Compound; Symmetry; System; Method; Remark; Result; experiment
La3Cu3Bi4; I-43d; -; DFT-PBE; -; "density 9.24 g/cm³; energy above competing phases -20 meV/atom; cohesive energy 4.01 eV/atom"; -
VAg3O4; Fdd2, orthorhombic; -; DFT-r2SCAN; -; "density 6.46 g/cm³; energy above competing phases 81 meV/atom; cohesive energy 4.26 eV/atom"; -
MnGaCrO5; Cc; -; r2SCAN+U; -; formation energy -2.06 eV per atom; -
Al2CrO4; Imma; -; r2SCAN+U+rVV10; -; "largest atomic moment 3.04 μB; magnetisation 0.00 T; lead of parallel spins over the best other order -119 meV per magnetic atom"; -
Ac3SiBi2; Cmcm; -; the learned potential PET-MAD, at its own relaxed structure and not DFT's; -; "volume in a learned potential, at its own relaxed structure 37.98 Å³ per atom; formation energy in a learned potential, at its own relaxed structures -0.943 eV per atom; energy above rivals in a learned potential, at its own relaxed structures 76 meV per atom"; -
Ag2V3PoS6; P-62m; -; DFT-r2SCAN; -; calculated band gap 0.14 eV; -
MoNaO3; Pnma, orthorhombic; -; DFT-r2SCAN; -; magnetic moment 0.00 μB per atom; -
Co3Cu4K4S8; P1, triclinic; -; DFT-r2SCAN; -; "density 3.69 g/cm³; energy above competing phases 14 meV/atom; cohesive energy 3.75 eV/atom; states at Fermi level 0.22 per eV per atom"; -
LiAgY2Te4; P3m1; -; DFT-HSE06; -; magnetic moment 0.00 μB per atom; -
RuNi2Li3O6; C2/m, monoclinic; -; r2SCAN+U; the magnetic order is undecided; "largest atomic moment 1.56 μB; magnetisation 0.00 T; size of the spin polarisation at Fermi level 0.0 %; lead of parallel spins over the best other order -66 meV per magnetic atom"; -
Ba3NiO5; I4/mcm; -; r2SCAN+U; -; magnetic moment 0.44 μB per atom; -
Be3Ti4Si3; Pmmm, orthorhombic; -; DFT-r2SCAN; -; volume 13.0 Å³ per atom; -
Ta3Ac2K3O12; R3, rhombohedral; -; DFT-HSE06; -; "calculated least direct gap 4.99 eV; density 7.26 g/cm³; energy above competing phases 77 meV/atom"; -
VMnMg6S8; Fm-3m, cubic; -; DFT-PBE; -; volume 17.5 Å³ per atom; -
Bi4Ba4Te4S7; C2/m, monoclinic; -; r2SCAN+rVV10; -; magnetic moment 0.00 μB per atom; -
In2RbSbO6; R-3, rhombohedral; -; DFT-r2SCAN; -; "shear modulus 27 GPa; Young's modulus 69 GPa"; -
BePt2Ca; P63/mmc, hexagonal; -; r2SCAN+rVV10; -; magnetic moment 0.00 μB per atom; -
HfHgCu2Te4; P-42m, tetragonal; -; DFT-HSE06; -; calculated least direct gap 1.49 eV; -
NiCo3Mn2Si2; P4/nmm, tetragonal; -; DFT-r2SCAN; -; "density 7.54 g/cm³; energy above competing phases 5 meV/atom; cohesive energy 4.82 eV/atom; states at Fermi level 0.28 per eV per atom"; -
K3SeS2; P-62m, hexagonal; start: HSE06; G0W0@HSE06; -; "least direct gap by G0W0 from HSE06 4.08 eV; excess of the least direct gap over the band gap by G0W0 from HSE06 0.49 eV"; -
Cd4HgO5; C2, monoclinic; -; DFT-r2SCAN; -; "density 8.87 g/cm³; energy above competing phases 14 meV/atom; cohesive energy 2.98 eV/atom"; -
rhombohedral GaLaO3; R-3c, rhombohedral; -; an optimally tuned hybrid with spin-orbit coupling; -; calculated band gap 6.10 eV; GaLaO3 (Pnma): band gap = 4.4 eV
Ni7Se6; P-62m, hexagonal; -; DFT-r2SCAN; -; magnetic moment 0.00 μB per atom; -
TiLi2F6; P-31m, trigonal; -; DFT-r2SCAN; -; bulk modulus 68 GPa; -